Benchmark for Na5Hf2F13 (C2/m)

Volume
- calculated, r2SCAN: 13.11 Å³/atom
- calculated, PBE: 13.95 Å³/atom
- experiment: 13.40 Å³/atom (293 K, diffraction)